Computed values

At the HSEsol level, YAg2Zn2 (I4/mmm, no. 139) (-1.2% biaxial strain in the (110) plane) shows a volume of 18.7 A^3/atom.

At the SevenNet-0 (machine-learned potential) level, cadmium pyroantimonate (C2/m, no. 12) shows a volume of 16.4 A^3/atom.

At the HSEsol level, PtGe4S2Se3 (R3m, no. 160) shows a volume of 19.2 A^3/atom.

At the WC level, Si2GeSn (R3m) shows a volume of 24.0 A^3/atom.

At the WC level, Hg3SSe2 (P3m1, no. 156) shows a volume of 27.3 A^3/atom.

At the mBEEF level, LiFe2Si (Fm-3m, no. 225) shows a volume of 10.2 A^3/atom.

At the r²SCAN level, silicon carbide (Imm2, no. 44) (-1.5% biaxial strain in the (001) plane) shows a volume of 11.0 A^3/atom. Experimentally, unstrained SiC (R3m) has a volume of 10.33 Å³/atom (diffraction).

At the LDA level, Nb3IrRu2 (P4/mmm) shows a volume of 15.3 A^3/atom.

According to HSE06, ordered Cd0.6Hg0.4Te (R3m, no. 160) has a volume of 35.3 A^3/atom.

At the SevenNet-0 (machine-learned potential) level, Cs2PtCl2Br2 (Pmm2, no. 25) shows a volume of 41.7 A^3/atom.

According to MS1, Sc4S (R-3m, no. 166) (at 0.5 GPa) has a volume of 23.0 A^3/atom.

According to PBEsol, LiCuGa2Se4 (I-42m, no. 121) (+1% uniaxial strain along [100]) has a volume of 22.0 A^3/atom.

At the r²SCAN level, ZnZr (P-3m1, no. 164) shows a volume of 19.7 A^3/atom. Experiment gives ZnZr (Pm-3m) a volume of 18.56 Å³/atom (diffraction).

At the rigid-ion Morse (force field) level, SrMg2O3 (Immm, no. 71) shows a volume of 12.4 A^3/atom.

According to vdW-DF3-opt1, LaIrH6 (R-3m) (+1.2% biaxial strain in the (11-20) plane) has a volume of 9.3 A^3/atom.

At the r2SCAN+rVV10 level, AgMnAlTe3 (Cm, no. 8) (remark: not the ground state) shows a volume of 30.6 A^3/atom.

At the rigid-ion Morse (force field) level, ordered Sn0.75Ge0.25O2 (P-4m2, no. 115) (-2% biaxial strain in the (110) plane) shows a volume of 12.2 A^3/atom.

At the PET-OMat-S (machine-learned potential) level, Cd3Te2Se (Cm, no. 8) shows a volume of 34.1 A^3/atom.

According to MACE-MPA-0 (machine-learned potential), CoNi4 (Immm, no. 71) has a volume of 10.9 A^3/atom.

At the PET-OMAD-S (machine-learned potential) level, ZrTiPt (Imma, no. 74) shows a volume of 17.4 A^3/atom.

According to PBEsol, AgAuCu2Sn8 (I4/mmm, no. 139) has a volume of 23.3 A^3/atom.

According to PET-OMAD-S (machine-learned potential), InGaBP3 (P63mc) (-2% biaxial strain in the (0001) plane) has a volume of 18.1 A^3/atom.

According to PET-OMat-S (machine-learned potential), PdRh2 (P-3m1, no. 164) has a volume of 14.4 A^3/atom.

At the PET-OMAD-S (machine-learned potential) level, BeAg2GeTe3Se (P1, no. 1) (+1.5% biaxial strain in the (001) plane) shows a volume of 26.7 A^3/atom.

At the r²SCAN level, ordered Cd0.5Mg0.5S0.25Te0.75 (Amm2, no. 38) shows a volume of 31.6 A^3/atom.

According to WC, LaPdZnPb2 (I-4m2, no. 119) has a volume of 24.1 A^3/atom.

According to HSE06, HfTi2SiO8 (Cmm2) (at 1.5 GPa) has a volume of 10.1 A^3/atom.

At the HSE03 level, ordered W0.2Mo0.8 (C2/m, no. 12) shows a volume of 15.5 A^3/atom.

According to LDA, TiMoAu (P4/nmm, no. 129) has a volume of 15.5 A^3/atom.

According to LDA, InGa5P3Sb3 (P3m1) has a volume of 24.5 A^3/atom.

At the PBEsol level, ordered Ge0.25Si0.75 (R3m, no. 160) (-0.8% biaxial strain in the (0001) plane) shows a volume of 20.4 A^3/atom.

At the r²SCAN level, Na2CrSnI6 (R3, no. 146) shows a volume of 36.9 A^3/atom.